We ran LDA on RbLaO$_2$ (space group R$\bar{3}$m, No. 166) (at 7.5 GPa) and found that its mean atomic volume is 17.4 Å3/atom. Experimentally, RbLaO2 (R-3m) at ambient pressure has a volume of 19.82 Å³/atom (diffraction).
When zincblende zinc sulphide (space group F$\bar{4}$3m, No. 216) is calculated with PBE, the mean atomic volume is 20.1 Å3/atom. In the lab, it shows a volume of 19.84 Å³/atom (diffraction).
We ran r2SCAN on Pt3Zn (space group Pm-3m) (on the lattice of Pt3Sn) and found that its calculated band gap is 0.00 eV.
We ran LDA on cadmium cyanamide (CdCN$_2$) (space group R$\bar{3}$m, No. 166) (at 5 GPa) and found that its calculated minimum direct band gap is 2.476 eV.
We ran PBEsol on half-Heusler HfPtGe (space group F$\bar{4}$3m, No. 216) (remark: doubtful) and found that its total (electronic + ionic) dielectric constant is 20.3.
We ran PBEsol on W$_2$CSi (space group P$\bar{6}$m2, No. 187) and found that its calculated band gap is 0.00 eV.
When HfWC (space group P3m1) is calculated with r2SCAN, the frequency of the lowest Γ-point optical mode (negative values denote imaginary frequencies) is 116.6 cm^-1.
We ran r2SCAN on rock-salt BaS (space group Fm-3m) and found that its E$_f$ is -2.43 eV atom⁻¹. In experiments on it, the formation enthalpy is -460.2 kJ/mol (298.15 K).
When magnesium telluride (MgTe) (space group Cmc2$_1$, No. 36) is calculated with HSE06@PBE, the calculated band gap is 3.27 eV. Measurements on MgTe (zincblende, F-43m) find a band gap of 3.4 eV (direct, low temperature).
We ran HSE06@PBE on InBN$_2$ (space group P$\bar{4}$m2, No. 115) (-1% biaxial strain in the (110) plane) and found that its calculated band gap is 2.04 eV.
When rock-salt PbSe (space group Fm-3m) is calculated with LDA, the speed of sound (longitudinal, polycrystalline) is 3.436 km s⁻¹, the transverse elastic wave velocity in the polycrystal is 1.934 km s⁻¹ and the θ$_D$^el is 212.3 K. Experiment gives PbSe (Fm-3m) a longitudinal speed of sound of 3220 m/s (NaCl type), a transverse speed of sound of 1750 m/s (300 K, ultrasonic pulse-echo) and a Debye temperature of 138 K (cubic, single crystal).
We ran HSE06@PBE on zincblende zinc selenide (space group F$\bar{4}$3m, No. 216) (+2% uniaxial strain along [111]) and found that its calculated band gap is 2.27 eV. In the lab, unstrained ZnSe (F-43m) shows a band gap of 2.7 eV (bulk).
When Nb$_2$Hf$_2$C$_3$ (space group I4/mmm, No. 139) is calculated with SevenNet-0 (machine-learned potential), the bulk modulus B$_0$ is 228 GPa.
When NbMo$_2$B$_6$ (space group R$\bar{3}$m, No. 166) is calculated with PBEsol, the D$_{calc}$ is 7.323 g/cm^3, the average nearest-neighbor distance is 1.948 Å, the a-axis lattice constant is 5.292 Å, the unit cell dimension c is 9.806 Å, the average distance between Nb and its 12 nearest neighbours is 2.413 Å and the average distance between Mo and its 12 nearest neighbours is 2.403 Å.
When MgHgS2 (space group P-4m2) (+2% biaxial strain in the (001) plane) is calculated with PBE+D3, the average electron effective mass is 0.16 m_0.
When WMoCuAl5 (space group P4/mmm) is calculated with PBEsol (remark: doubtful), the electron-phonon resistivity at 300 K is 24.1 uOhm cm.